Crystal & Symmetry & System & experiment & Method & Remark & Result \\
\hline
CsZnAs (cesium zinc arsenide) & P63/mmc, hexagonal & - & - & r2SCAN meta-GGA & doubtful & electron effective mass 0.09 m0 \\
TiZnAg2S3Te & Cm, monoclinic & - & - & GGA-PBEsol & without LO-TO splitting & highest phonon wavenumber at q = 0 (without LO–TO splitting) 397 1/cm \\
Sc5Co4Ni & P4/mmm & +2.4% uniaxial strain along [100] & - & rMS-RPBEl & - & calculated band gap 0.0 eV \\
intermetallic MoAu2 & C2/c, monoclinic & - & - & HSE06 hybrid DFT & - & calculated band gap 0.0 eV \\
Pd4Au & C2/m & - & - & PBEsol+SOC & - & density of states within about 0.2 eV of the Fermi energy 1.719 states/eV per atom \\
Au3SnBiSb (gold tin bismuth antimonide) & Cmcm, orthorhombic & - & - & GGA-PBEsol & doubtful: the cell and its end members may not have kept one structure & mixing energy relative to Au3SnSb2 and Au3SnBi2 in the I4/mmm structure 4.736 meV/atom \\
Cu3InC & Pm-3m & - & - & r2SCAN meta-GGA & - & mass density 8.205 g/cm³; average nearest-neighbour interatomic distance 2.168 Å; unit cell dimension a 4.005 Å; mean Cu-site bond distance (CN = 2) 2.003 Å \\
InZnCsBr5Cl & P1, triclinic & - & - & HSE06 hybrid DFT & - & mass density 3.739 g/cm³; average nearest-neighbour interatomic distance 2.684 Å; unit cell dimension a 6.788 Å; b lattice parameter 6.820 Å; c 8.202 Å; average distance d_avg from Cl to the 2 nearest atoms 2.518 Å \\
K2MgHfTe4 & I-42m & - & - & HSE06 hybrid DFT & - & calculated band gap 2.6 eV \\
zincblende magnesium selenide & - & - & - & RPA@r²SCAN & - & E − E(NiAs-type) -4.24 meV/atom \\
CoPdB2 (cobalt palladium boride) & Amm2, orthorhombic & - & - & WC & doubtful: it includes the strain energy of another functional's geometry & E_f -0.1 eV/atom \\
Zn3Cd3SeTe5 & P3m1, trigonal & at p = 1 GPa & - & GGA-PBEsol & - & min. optical phonon freq. at Γ (imag. as negative) 19.07 1/cm \\
K2CdThS4 & P2/m & - & - & GGA-PBEsol & - & cell volume per atom 26 Å^3/atom \\
tricalcium dinitride & P-3m1, trigonal & ε_biax = -2.4% in the (10-10) plane & - & HSE06 hybrid DFT & without LO-TO splitting & highest phonon wavenumber at q = 0 (without LO–TO splitting) 433 1/cm \\
intermetallic BePd2 & I4/mmm, tetragonal & - & - & HSE06 hybrid DFT & - & cell volume per atom 12 Å^3/atom \\
BaNi2P2 (barium nickel phosphide) & I4/mmm, tetragonal & - & - & HSE06 hybrid DFT & without LO-TO splitting & highest phonon wavenumber at q = 0 (without LO–TO splitting) 339 1/cm \\
ordered Mg0.8Zn0.2Te & R3m, rhombohedral & - & - & GGA-PBEsol & without LO-TO splitting & highest phonon wavenumber at q = 0 (without LO–TO splitting) 284 1/cm \\
La2PSe & R-3m, rhombohedral & - & - & GGA-PBEsol & - & C13 60.18 GPa; C33 110.5 GPa; C44 63.16 GPa; intraband plasma frequency ω_p (isotropic average) 4.102 eV; in-plane Drude plasma frequency 4.200 eV; bare c-axis plasma frequency ω_p,c 3.897 eV \\
Mg2HgZnTe4 (magnesium mercury zinc telluride) & Pmm2, orthorhombic & ε_biax = -0.8% in the (100) plane & - & PBE0 & - & calculated minimum direct band gap 2.460 eV \\
β-mercury(II) sulfide & - & - & volume = 25.05 Å³/atom (diffraction) & BLYP & - & cell volume per atom 29 Å^3/atom \\
bismuth tungsten oxide & Aea2, orthorhombic & -2.25% [010] uniaxial strain & unstrained Bi2WO6 (Pca21): volume = 13.53 Å³/atom (296 K, diffraction) & r²SCAN+SOC & - & cell volume per atom 14 Å^3/atom \\
Ti3AlN2 & P63/mmc & - & - & r2SCAN meta-GGA & - & density of states within about 0.4 eV of the Fermi energy 0.440 states/eV per atom \\
GaCu2AsSe4 & I-42m, tetragonal & - & - & GGA-PBEsol & - & E_f -0.2 eV/atom \\
CuAu-ordered Ga0.5Al0.5N & P-4m2, tetragonal & at p = 12 GPa & - & HSE06 hybrid DFT & - & calculated minimum direct band gap 4.622 eV \\